C3H8AgN5S3 (C2/c): calculated and measured properties

### Volume
| source | value | notes |
|---|---|---|
| measured | 12.08 Å³/atom | 100 K, diffraction |
| r²SCAN+rVV10 | 11.78 Å³/atom | calculated |